First-principles data

Calculations on Ag16Zn8ZrSi7O32 (P1, No. 1) with r2SCANh yield a cell volume per atom of 13.2 Å³/atom.
Calculations on LaNiCd (Cmcm) with DFT (r2SCAN) yield a cell volume per atom of 22.5 Å³/atom.
With r2SCAN+D4, we obtain for GeXe15N16H16O48F32 (Cm, No. 8) a cell volume per atom of 14.5 Å³/atom.
With DFT (r2SCAN), we obtain for Ag2ZnGeSe4 (I-4) a cell volume per atom of 24.8 Å³/atom.
Calculations on C15 LaNi2 with DFT (r2SCAN) yield a cell volume per atom of 16.3 Å³/atom. As measured, it has a volume of 15.86 Å³/atom (diffraction).
Calculations on CuGa2AsTe2 (I-4m2, No. 119) with HSE06+D3 yield a cell volume per atom of 24.8 Å³/atom.
With DFT (r2SCAN), we obtain for Fe2Be (I4/mmm) a cell volume per atom of 10.4 Å³/atom.
With DFT (r2SCAN), we obtain for Cu2PSe4 (I-42m, No. 121) a cell volume per atom of 22.5 Å³/atom.
With DFT (r2SCAN), we obtain for ZrTiIr (Pnma, No. 62) a cell volume per atom of 18.4 Å³/atom.
Calculations on Mn2Ti3O8 (P4332) with DFT (r2SCAN) yield a cell volume per atom of 11.8 Å³/atom.
Calculations on Pb18TiSiO22 (I4, No. 79) (no spin) with HSE06+D3 yield a cell volume per atom of 17.5 Å³/atom.
With HSE06+D3, we obtain for Bi2Se2S (Pnma, No. 62) a cell volume per atom of 25.4 Å³/atom.
With DFT (r2SCAN), we obtain for Nb2Co (I4/mcm, No. 140) a cell volume per atom of 15.4 Å³/atom.
With DFT (r2SCAN), we obtain for D019 LaAl3 a cell volume per atom of 22.4 Å³/atom.
Calculations on BaIrAgH6 (F-43m) with DFT (r2SCAN) yield a cell volume per atom of 12.3 Å³/atom.
With DFT (r2SCAN), we obtain for InAsTe3 (R3m, No. 160) a cell volume per atom of 33.9 Å³/atom.
With r2SCAN+rVV10, we obtain for Ca9Sn3O2 (P-3m1, No. 164) a cell volume per atom of 24.6 Å³/atom.
Calculations on AuSb4Te7 (P-3m1) with r2SCAN+rVV10 yield a cell volume per atom of 31.0 Å³/atom.
With r2SCAN+rVV10, we obtain for Ge2AsTe4 (C2/m, No. 12) a cell volume per atom of 28.0 Å³/atom.
With HSE06+D3, we obtain for K4HgAs2 (R-3m) a cell volume per atom of 35.6 Å³/atom. Experimentally, K4HgAs2 (R-3m) has a volume of 37.93 Å³/atom (diffraction).
Calculations on HfZr3O (Pm-3m, No. 221) with DFT (r2SCAN) yield a cell volume per atom of 18.6 Å³/atom.
Calculations on Bi3AsSe3 (P2_1/m, No. 11) with DFT (r2SCAN) yield a cell volume per atom of 30.9 Å³/atom.
Calculations on wurtzite GaN with DFT (r2SCAN) yield a cell volume per atom of 11.4 Å³/atom. Measurements on GaN (P63mc) find a volume of 11.52 Å³/atom (diffraction).
With DFT (r2SCAN), we obtain for CuGeAsTe (R3m, No. 160) a cell volume per atom of 24.5 Å³/atom.